DFT results

Crystal & Symmetry & System & Method & Result & observed \\
\hline
La$_2$Y$_3$LuO$_9$ & Cm, #8 & - & SevenNet-0 (machine-learned potential) & V/N 14.8 Å³ per atom & - \\
α-Zr & P63/mmc & - & RPBE & minimum optical phonon frequency ω$_{min}$ at the Γ point (imaginary modes negative) 76.61 cm⁻¹ & - \\
CuO & P42/mmc & - & PBEsol & V/N 10.7 Å³ per atom & CuO (C2/c): volume = 10.13 Å³/atom (diffraction) \\
ZrSe$_2$ & - & two-dimensional (2D) nanosheet & PBE & ionization potential (IP) 5.62 eV & - \\
CrCo3Ge2O8 & Imma & - & PBE+U & V/N 10.9 Å³ per atom & - \\
ordered Sn$_{0.5}$Si$_{0.5}$O$_2$ & F$\bar{4}$3m, #216 & - & PBEsol & G$_H$ 22.19 GPa; E$_{Hill}$ 62.35 GPa; single-crystal elastic constant C11 124.3 GPa; single-crystal elastic constant C12 101.9 GPa; single-crystal elastic constant C44 34.97 GPa & - \\
GeBi3SbSe7 & P3m1 & - & LDA & V/N 25.8 Å³ per atom & - \\
CoTiO$_2$Br$_2$ & - & two-dimensional (2D) nanosheet & PBEsol & unit-cell edge length a 3.402 Å; lattice parameter b 3.766 Å; ⟨d$_{NN}$⟩ 2.129 Å; distance between the outermost atomic planes 5.402 Å; minimum distance from Br to its nearest neighbors 2.376 Å; first-shell Br bond distance (max.) 2.598 Å & - \\